Simulation summary

| crystal | space group | case | observed | theory | remark | result |
|---|---|---|---|---|---|---|
| Ga2EuS2Se2 | Pm | biaxially strained by +3% in the (001) plane | - | PET-OMat-S (machine-learned potential) | - | elastic strain energy 7.803 meV atom⁻¹; mean in-plane stress σ_∥ (positive = tensile) 1.549 GPa |
| Pb2RbCsBr6 | P4/mmm | - | - | DFT-PBEsol | - | mass per unit volume 4.553 g/cm^3; average nearest-neighbor distance 3.177 Å; cell parameter a 5.875 Å; unit-cell parameter c 11.75 Å; average Br-site bond length (2 nearest neighbors) 2.938 Å |
| alpha-LaB3O6 | - | (001) plane strained biaxially by +2.4%, remaining dimensions unchanged | - | PET-OMAD-S (machine-learned potential) | - | elastic strain energy 6.636 meV atom⁻¹; mean in-plane stress σ_∥ (positive = tensile) 3.163 GPa |
| Nb4LiNa3O12 | C2 | biaxially strained by -1.5% in the (001) plane | - | PET-MAD-S 1.6 (machine-learned potential) | - | volume per atom 13.1 Å^3/atom |
| FeRbTe2 | C2/c | - | - | WC | - | magnetic moment 0.00 μB per atom |
| YAl2Si2 | P-3m1 | +2.4% uniaxial strain along [1-100] | - | DFT-r2SCAN | - | average transverse strain -0.649 % |
| Cs4P2S5 | Cm | - | - | DFT (LDA) | - | electron effective mass 0.97 m_0 |
| Hf4CN3 | Pm-3m | - | - | DFT-PBE | - | cell parameter a 4.562 Å; mass per unit volume 13.43 g/cm^3; average nearest-neighbor distance 2.281 Å |
| PbSiCO | P3m1 | - | - | DFT (LDA) | - | volume per atom 14.1 Å^3/atom |
| Al2InSb2As | P3m1 | - | - | PBE+D4 | - | harmonic average of the effective mass of holes over crystal directions 0.102 m_0 |
| Ga4SeS3 | Pm | - | - | DFT-r2SCAN | without LO-TO splitting | ω_max(Γ) 387 cm-1 |
| CuGaO2 | Cmc21 | at 2.5 GPa | CuGaO2 (R-3m) at ambient pressure: volume 11.32 Å³/atom (diffraction) | revTPSS | - | volume per atom 11.3 Å^3/atom |
| BGaAlSb3 | P3m1 | - | - | PET-MAD-S 1.6 (machine-learned potential) | - | elastic tensor component C44 33.35 GPa |
| HgS | Cmcm | - | - | DFT (LDA) | - | electronic density of states near the Fermi level (within about 0.4 eV) 0.393 states/eV per atom |
| AlB2-type HfB2 | - | +1.6% [0001] uniaxial strain, lateral dimensions fixed | - | DFT-r2SCAN | - | average nearest-neighbor distance 2.049 Å; shortest Hf nearest-neighbour distance 2.529 Å; maximum first-shell bond length around hafnium 2.529 Å |
| Pb3CdSeTe3 | P4/mmm | lattice parameters set to CdHg3SeTe3 values | - | DFT (LDA) | - | calculated E_g 0.00 eV |
| CaCu2ZrS4 | Pc | +1.2% biaxial strain in the (100) plane | - | DFT-PBEsol | - | maximum first-shell bond length around zirconium 2.881 Å; lattice strain Δd/d_0 of the (100) planes -1.149 % |
| HfGeZr2O8 | P1 | -0.75% uniaxial strain along [100] | - | DFT-PBE | - | calculated lowest direct bandgap 4.062 eV |
| Sn8AuCo | C222 | - | - | DFT-r2SCAN | - | formation energy per atom 0.05 eV per atom |
| Pb2SSe | P3m1 | - | - | TPSS | - | volume per atom 34.7 Å^3/atom |
| Cd2SrAs2 | P-3m1 | uniaxially strained by +3% along [1-100] | - | DFT-PBE | doubtful: the gap is so narrow that the bands may be crossed or inverted | calculated lowest direct bandgap 0.126 eV |
| Pb3Se2Te | C2/c | biaxially strained by -2.4% in the (100) plane | - | DFT-PBE | - | volume per atom 31.1 Å^3/atom |
| rhombohedral LaOF | R-3m | - | - | HSE03 | - | calculated lowest direct bandgap 5.650 eV |
| CuS | P42/mmc | +3% [110] uniaxial strain, lateral dimensions fixed | - | r2SCAN+D4 | - | electronic density of states near the Fermi level (within about 0.2 eV) 0.391 states/eV per atom; average Fermi velocity 6.235 10⁵ m/s; elastic strain energy 4.029 meV atom⁻¹; axial stress under uniaxial loading (tensile positive) 2.425 GPa |
| Hf2ZrNbO8 | Pmm2 | +1% biaxial strain in the (001) plane | - | DFT-PBEsol | - | elastic strain energy 3.779 meV atom⁻¹; mean in-plane stress σ_∥ (positive = tensile) 5.891 GPa |
| Sn2Sb2Te5 | R3m | biaxially strained by +2% in the (0001) plane | - | DFT (LDA) | - | volume per atom 32.3 Å^3/atom |
| zincblende AlSb | - | - | Poisson's ratio 0.268 (isotropic average of measured elastic constants), Knoop hardness 4 GPa, longitudinal speed of sound 4.91 km/s, transverse speed of sound 2.84 km/s, Debye temperature 292 K (zincblende, 300 K) | PBE+D3(BJ) | - | Poisson's ratio (Hill) 0.272; empirical Vickers hardness estimate 4.454 GPa; isotropic aggregate V_P 4.701 km/s; transverse acoustic velocity v_T in polycrystalline form 2.631 km/s; Debye temperature derived from elastic moduli 283.8 K |
| HgTe | P3221 | -1.5% uniaxial strain along [1-100] | unstrained HgTe (F-43m): band gap 0 eV (a semimetal, at an unstated temperature) | DFT-r2SCAN | - | calculated lowest direct bandgap 0.760 eV |
| PbLi2GeS4 | I-4 | - | - | DFT-PBEsol | - | formation energy per atom -0.74 eV per atom |
| Sn2Hg4S4TeSe | Amm2 | - | - | PET-OMAD-S (machine-learned potential) | - | wavenumber of the lowest-lying optical phonon at the Brillouin zone centre (negative if imaginary) 18.20 cm-1 |
| Ga4InP3As2 | R3m | biaxially strained by +2% in the (10-10) plane | - | DFT-PBEsol | - | unit-cell parameter c 49.67 Å; mass per unit volume 4.644 g/cm^3; average nearest-neighbor distance 2.411 Å; shortest P nearest-neighbour distance 2.375 Å; maximum first-shell bond length around phosphorus 2.507 Å; lattice strain Δd/d_0 of the (10-10) planes -1.198 % |
| NiCo2Si6 | I4/mmm | uniaxially strained by +2% along [110] | - | DFT-PBE | - | cell parameter a 3.823 Å; unit-cell parameter c 16.02 Å; mass per unit volume 4.897 g/cm^3; average nearest-neighbor distance 2.318 Å; shortest Si nearest-neighbour distance 2.306 Å; maximum first-shell bond length around silicon 2.349 Å |